DFT results

formula & space group & method & result & expt. \\
\hline
ThRh3 & Pm-3m & optB88-vdW & volume per atom 18 Å³/atom & volume 17.73 Å³/atom (diffraction) \\
orthorhombic BaCrO$_{4}$ & #62 & MS2 & ΔE$_{f}$ -2.4 eV atom⁻¹ & formation enthalpy -1446 kJ/mol, or -2.4978 eV/atom (298 K) \\
monoclinic Li$_{2}$WO$_{3}$(TeO$_{3}$) & #14 & r2SCAN+rVV10 & ΔE$_{f}$ -2.0 eV atom⁻¹ & - \\
potassium red bronze (KMo$_{3}$O$_{9}$) & - & r2SCAN+D4 & a-axis length 14.347 Å; b lattice parameter 7.653 Å; c-axis length 6.376 Å; β angle 92.47 ° & - \\